First-principles data

| compound | space group | system | method | result | measured |
|---|---|---|---|---|---|
| AsC3Ti4 | #166 | - | PBEsol+DMFT | largest lasting moment of a d shell in the paramagnet 0.055 μB; largest instantaneous moment of a d shell 1.536 μB; mass enhancement of the quasiparticles 1.081 | - |
| AgPo2Y | #74 | - | DFT-LDA | density of states within about 0.4 eV of the Fermi level 0.255 states/eV per atom | - |
| copper germanium selenide | #9 | - | sX-LDA | theoretical smallest direct gap 0.571 eV | band gap = 0.81 eV (300 K, optical absorption edge) |
| S4SnZr | #115 | - | PET-OMat-S (machine-learned potential) | lowest optical phonon at the zone centre (negative if imaginary) 33.74 cm⁻¹ | - |
| HfN8O4Zr7 | #44 | - | MACE-MPA-0 (machine-learned potential) | volume 18.1 Å³/atom | - |
| C7H6N4S | #2 | at 0.5 GPa | PET-OMat-S+D3(BJ) (machine-learned potential) | lowest optical phonon at the zone centre (negative if imaginary) 48.14 cm⁻¹ | - |
| Cd4MgSeTe4 | #160 | - | GGA-PBEsol | mean electron effective mass 0.08 m_e | - |
| CdS3SeZn3 | #25 | - | DFT-LDA | theoretical smallest direct gap 1.229 eV | - |
| Co2Pt2Rh3 | #12 | - | AM05 | density of states within about 0.2 eV of the Fermi level 1.349 states/eV per atom; spin polarisation near the Fermi level -11.28 %; largest spin moment on one atom 1.888 μB | - |
| Cu3Pt | #25 | -2% uniaxial strain along [010] | PET-OMat-S (machine-learned potential) | energy relative to the unstrained cell 3.323 meV/atom; uniaxial stress, positive in tension -4.095 GPa | - |
| BeCu2SiTeSe3 | Pm | - | PET-OMat-S (machine-learned potential) | formation energy -0.24 eV/atom | - |
| Rb2Sb2Se3Te | #1 | - | mTASK | theoretical smallest direct gap 2.488 eV | - |
| GeNb4Si3W2 | #74 | - | r²SCAN | density 9.604 g/cm³; mean distance to the nearest neighbour 2.521 Å; lattice constant a 7.090 Å; lattice constant b 9.357 Å; lattice constant c 9.342 Å | - |
| SrNiO2 | P4/mmm | - | PBEsol+SOC | net magnetic moment 0.14 μB/atom | - |
| Al3NiRu2 | #123 | -1.6% uniaxial strain along [001] | r²SCAN | volume 12.7 Å³/atom | - |
| ordered Sr0.5Ca1.5Ge3 | #6 | - | vdW-DF-cx | density of states within about 0.2 eV of the Fermi level 0.226 states/eV per atom | - |